Within DFT-LDA, tetragonal Fe-Ni-Al compound FeNiAl$_{2}$ [P4/mmm, No. 123] (remark: doubtful: it includes the strain energy of another functional's geometry) is found to have a formation energy per atom of -0.59 eV/atom. Experimentally, AlFe0.5Ni0.5 (alloy, Pm-3m) has a formation enthalpy of -89 kJ/mol, or -0.4612 eV/atom (high-temperature direct synthesis calorimetry).

Within MS-B86bl, orthorhombic Mg-Cd-Au-Cu compound Mg$_{2}$Cd$_{3}$AuCu$_{2}$ [C222, No. 21] (remark: doubtful: it includes the strain energy of another functional's geometry) is found to have a formation energy per atom of -0.13 eV/atom.

Within DFT (PBEsol), cubic Mo-Ni-Ga compound Mo$_{6}$NiGa [Pm$\bar{3}$, No. 200] is found to have a formation energy per atom of -0.07 eV/atom.

Within r2SCAN meta-GGA, monoclinic Sc$_{4}$P$_{2}$Se$_{3}$ [C2/m, No. 12] is found to have a formation energy per atom of -1.68 eV/atom.

YIn2Ga2P5 [Immm] was studied in r2SCAN meta-GGA, where its formation energy per atom equals -0.32 eV/atom.

Within DFT (PBEsol), TaFe2B4 [Immm] is found to have a formation energy per atom of -0.57 eV/atom.

Within DFT (PBEsol), cubic Mn-Co-In compound MnCo$_{2}$In [Fm$\bar{3}$m, No. 225] is found to have a formation energy per atom of 0.08 eV/atom.

orthorhombic TaPd$_{3}$Si$_{5}$ (tantalum palladium silicide) [Imm2, No. 44] was studied in DFT-LDA (remark: doubtful: it includes the strain energy of another functional's geometry), where its formation energy per atom equals -0.22 eV/atom.

rhombohedral Sn$_{2}$Zn$_{5}$S$_{7}$ (tin zinc sulfide) [R3m, No. 160] was studied in HSE06 hybrid DFT, where its formation energy per atom equals -0.72 eV/atom.

HfTi3MoC5 [R3m] was studied in PET-OMat-S (machine-learned potential), where its formation energy per atom equals -0.73 eV/atom.

Within PET-OMat-S (machine-learned potential), tetragonal Nb-Fe-Al compound Nb$_{2}$Fe$_{3}$Al [P4/mmm, No. 123] is found to have a formation energy per atom of -0.18 eV/atom.

tetragonal Ba$_{2}$SrSn$_{2}$O$_{7}$ (barium strontium tin oxide) [I4/mmm, No. 139] was studied in HSE06 hybrid DFT (remark: doubtful: it includes the strain energy of another functional's geometry), where its formation energy per atom equals -2.39 eV/atom.

rhombohedral potassium hexafluororuthenate(V) [R$\bar{3}$, No. 148] was studied in DFT (PBEsol) (remark: doubtful), where its formation energy per atom equals -2.13 eV/atom.

Within DFT (PBEsol), NaAgGaBO4 [I-4] is found to have a formation energy per atom of -1.74 eV/atom.

orthorhombic Co-Pt-Al compound CoPt$_{2}$Al$_{2}$ [Imm2, No. 44] was studied in mBEEF (remark: doubtful: it includes the strain energy of another functional's geometry), where its formation energy per atom equals -0.56 eV/atom.

Within DFT (PBEsol), orthorhombic ZrSnO$_{4}$ (zirconium tin oxide) [Pmm2, No. 25] is found to have a formation energy per atom of -2.61 eV/atom.